Na$_3$PN$_2$O$_6$ [Imm2] was studied in r2SCAN meta-GGA, where its average volume per atom equals 13.8 Å3/atom. Ta6C5Si [C2/m] was studied in GGA-PBE, where its average volume per atom equals 12.2 Å3/atom. Within GGA-PBEsol, Zr$_2$NbCN$_2$ [Imm2] is found to have an average volume per atom of 11.6 Å3/atom. CsAgO [I4/mmm] was studied in GGA-PBEsol, where its average volume per atom equals 26.3 Å3/atom. As measured, it has a volume of 26.96 Å³/atom (diffraction). CoNiSi [F-43m] was studied in GGA-PBE, where its average volume per atom equals 12.8 Å3/atom. Within PET-OMat-S (machine-learned potential), ordered Pt$_3$Li$_3$ZnSn$_{0.5}$Ge$_{0.5}$ [Fmm2] is found to have an average volume per atom of 14.9 Å3/atom. Nb2O5 [Pmmn] was studied in MACE-MPA-0 (machine-learned potential), where its average volume per atom equals 14.7 Å3/atom. Measurements on Nb2O5 (C2/c) find a volume of 11.91 Å³/atom (diffraction). Within PET-MAD-S 1.6 (machine-learned potential), SnSi$_2$Ge$_3$ [Imm2] is found to have an average volume per atom of 23.6 Å3/atom. Ga [Cmce] was studied in PET-OMAD-S (machine-learned potential), where its average volume per atom equals 19.1 Å3/atom. In the lab, it shows a volume of 19.47 Å³/atom (diffraction). Within GGA-PBEsol, CaMn$_2$Se$_4$ [Fd-3m] (remark: not the ground state) is found to have an average volume per atom of 24.1 Å3/atom. Within MACE-MPA-0 (machine-learned potential), TiPtSi$_2$ [Pmn2$_1$] is found to have an average volume per atom of 14.3 Å3/atom. Si$_2$GeC [P-4m2] was studied in DFT-LDA, where its average volume per atom equals 14.7 Å3/atom. ordered PbTe$_{0.25}$S$_{0.75}$ [Pm-3m] was studied in GGA-PBEsol, where its average volume per atom equals 28.3 Å3/atom. Within GGA-PBEsol, tetragonal strontium hafnate [I4/mcm] is found to have an average volume per atom of 13.4 Å3/atom. ordered Sn$_{0.5}$Si$_{0.5}$ [Pmma] was studied in PET-OMat-S (machine-learned potential), where its average volume per atom equals 27.6 Å3/atom. Within GGA-PBEsol, Ge2BiSbTe5 [Cm] is found to have an average volume per atom of 30.6 Å3/atom. Within PET-OMat-S (machine-learned potential), PtAg2H2 [C2/m] is found to have an average volume per atom of 12.2 Å3/atom. Within MACE-MPA-0 (machine-learned potential), rock-salt cesium chloride [Fm-3m] is found to have an average volume per atom of 43.7 Å3/atom. As measured, it has a volume of 43.24 Å³/atom (diffraction). Within PET-OMat-S (machine-learned potential), GdC$_2$ (gadolinium dicarbide) [I4/mmm] (remark: not the ground state) is found to have an average volume per atom of 14.6 Å3/atom. Within GGA-PBEsol, tetragonal strontium titanate is found to have an average volume per atom of 11.8 Å3/atom. Experimentally, it has a volume of 11.84 Å³/atom (diffraction). Within MACE-MPA-0 (machine-learned potential), trigonal Te [P3121] (remark: doubtful: it relaxed to a cell whose proportions differ from the given one's by over 8%) is found to have an average volume per atom of 32.6 Å3/atom. In the lab, it shows a volume of 34.00 Å³/atom (diffraction). Within rVV10, 3R-niobium disulfide [R3m] is found to have an average volume per atom of 20.0 Å3/atom. Within GGA-PBEsol, CoAgSiGe [Pmc2$_1$] is found to have an average volume per atom of 14.5 Å3/atom. LaAl$_2$Ge$_2$ [P-3m1] was studied in MACE-MPA-0 (machine-learned potential), where its average volume per atom equals 22.7 Å3/atom. In experiments on it, the volume is 22.43 Å³/atom (diffraction).